At the PBE+D3(BJ) level, RbTlBi2O4 (space group C2) (+2% uniaxial strain along [100], other dimensions held) shows a computed VBM–CBM gap of 2.14 eV. At the PBEsol level, NaTl-type GaLi (remark: doubtful) shows a ⟨dNN⟩ of 2.664 Å, a unit-cell parameter a of 6.151 Å and a mean Ga-site bond distance (CN = 8) of 2.664 Å. In the lab, it shows a = 6.202 Å (cubic). According to r²SCAN, CaB6 (space group Pm-3m) has a volume per atom of 10.1 Å3/atom. In experiments on CaB6 (Pm-3m), the volume is 10.17 Å³/atom (diffraction). According to LDA, AgAu4In2Sn (space group Pmm2) (-0.75% strain applied along the [100] axis) has a DOS within ~0.2 eV of EF of 0.326 states/eV per atom. According to PBEsol, Y3Ru (space group Pnma) (-3% biaxial strain in the (001) plane, other dimensions held) has a ⟨dNN⟩ of 2.707 Å, a shortest Y nearest-neighbour distance of 2.654 Å and a distance from yttrium to the furthest atom in its first coordination sphere of 2.892 Å. At the r2SCAN+rVV10 level, S4SnZr (space group P2/m) (-1% strain applied along the [001] axis) (remark: doubtful: the gap is so narrow that the bands may be crossed or inverted) shows a computed minimum direct band gap of 0.854 eV. According to GFN1-xTB (tight binding), GeSn (space group P6_3mc) has a transverse acoustic velocity vT in polycrystalline form of 2.048 km s⁻¹ and a Debye temperature from elastic wave velocities of 224.7 K. According to MACE-MPA-0 (machine-learned potential), W2TeO9 (space group P-3m1) (remark: without LO-TO splitting) has a highest phonon wavenumber at q = 0 (without LO–TO splitting) of 960 cm⁻¹. According to PBEsol, CuNiRu (space group I4mm) has a ρ of 10.47 g cm⁻³, a ⟨dNN⟩ of 2.512 Å, a unit-cell parameter a of 2.552 Å, a lattice parameter c of 10.88 Å and a mean Ru-site bond distance (CN = 12) of 2.569 Å. According to PBEsol, an ultrathin sheet of zirconium monochloride (remark: without LO-TO splitting) has a highest phonon wavenumber at q = 0 (without LO–TO splitting) of 305 cm⁻¹. According to LDA, BaCaHf2O6 (space group P4/mmm) has a volume per atom of 13.5 Å3/atom. According to PBEsol, BaSrZr2O6 (space group Cmcm) (+1.6% biaxial strain in the (001) plane) has a computed minimum direct band gap of 3.328 eV. According to PBE, BaCaTi2O6 (space group P4mm) (remark: doubtful) has a mh* (harmonic average over directions) of 1.609 m_e. According to MACE-MPA-0 (machine-learned potential), VMo2GeSi5 (space group Cm) has a volume per atom of 13.5 Å3/atom. According to PBEsol, IrMg3 (space group P6_3/mmc) (biaxially strained by +3% in the (0001) plane) has a unit-cell parameter a of 4.677 Å, a lattice parameter c of 8.110 Å, a ρ of 5.733 g cm⁻³, a ⟨dNN⟩ of 2.665 Å, a shortest Mg nearest-neighbour distance of 2.653 Å and a distance from magnesium to the furthest atom in its first coordination sphere of 3.042 Å. When unstrained IrMg3 (P63/mmc) is measured, a = 4.549, c = 8.229 Å (diffraction). According to r²SCAN, Cd5S2Se2Te (space group I-4m2) has an E_f of -0.73 eV/atom. At the PBE level, CaO3Sr2 (space group P-3m1) shows an E_f of -2.79 eV/atom. According to PBEsol, MgGa2GeN4 (space group I-4) (+3% biaxial strain in the (110) plane) has a lattice parameter c of 9.371 Å, a ρ of 5.033 g cm⁻³, a ⟨dNN⟩ of 1.940 Å, a shortest Mg nearest-neighbour distance of 2.068 Å, a distance from magnesium to the furthest atom in its first coordination sphere of 2.095 Å and an out-of-plane strain normal to (110) of -1.464 %. At the r²SCAN level, O6SnSr2Zr (space group I4/m) (+2.25% (001) biaxial strain, out-of-plane dimension fixed) shows an electron band mass of 0.50 m_e. According to r²SCAN, ThOs2B2 (space group Fddd) (+0.5% biaxial strain in the (010) plane) has a unit-cell parameter a of 6.627 Å, a b-axis length of 9.041 Å, a lattice parameter c of 10.18 Å, a ρ of 13.80 g cm⁻³, a ⟨dNN⟩ of 2.255 Å and a shortest B nearest-neighbour distance of 2.103 Å. At the vdW-DF-cx level, Ta4WN4Cl4 (space group P3m1) shows a DOS within ~0.4 eV of EF of 0.512 states/eV per atom. According to PBEsol, HfSi3V4 (space group I4/mcm) has a volume per atom of 13.9 Å3/atom. According to PBE, AuCu3-type YIn3 (space group Pm-3m) has a Poisson's ratio from the Hill-averaged bulk and shear moduli of 0.298, a longitudinal wave speed cL in a polycrystal of 3.500 km s⁻¹, a transverse acoustic velocity vT in polycrystalline form of 1.878 km s⁻¹ and a Debye temperature from elastic wave velocities of 213.0 K. At the PBEsol level, HoOs2Sn2 (space group I4/mmm) shows a total magnetic moment per atom of 0.72 μB/atom. According to r²SCAN, O9SrTa2Y2 (space group I4/mmm) (at 4 GPa) has an electron band mass of 0.44 m_e. At the HSE06 level, AlAs3Ga2 (space group P-4m2) (ordered P-4m2 structure with 22% unlike-atom pairs) (remark: doubtful: it includes the strain energy of another functional's geometry) shows an energy per atom referenced to the P-4m2-ordered phase with 44% unlike pairs of -0.837 meV per atom. At the PW91 level, La4N2S3 (space group Pnnm) shows a computed minimum direct band gap of 1.715 eV. At the rev-vdW-DF2 level, MnPSe3 (space group R-3) (at 2 GPa) shows a unit-cell parameter a of 6.274 Å, a lattice parameter c of 18.93 Å, a ρ of 4.983 g cm⁻³, a ⟨dNN⟩ of 2.309 Å, a shortest P nearest-neighbour distance of 2.222 Å and a distance from phosphorus to the furthest atom in its first coordination sphere of 2.224 Å. Experiment gives MnPSe3 (R-3) at ambient pressure a = 6.38 Å. At the HSE06 level, an ultrathin sheet of F2I2SnSr (fixed CaSnF2I2 cell) shows a computed VBM–CBM gap of 3.10 eV. At the r2SCAN+D3(BJ) level, Bi2SeTe2 (space group Cm) shows a volume per atom of 32.7 Å3/atom. According to r²SCAN, Zn3InFeO6 (space group Cm) has a total magnetic moment per atom of 0.00 μB/atom. According to PBEsol, MgSiPAs (space group R3m) (-1.5% biaxial strain in the (0001) plane) has an out-of-plane strain normal to (0001) of 0.874 %.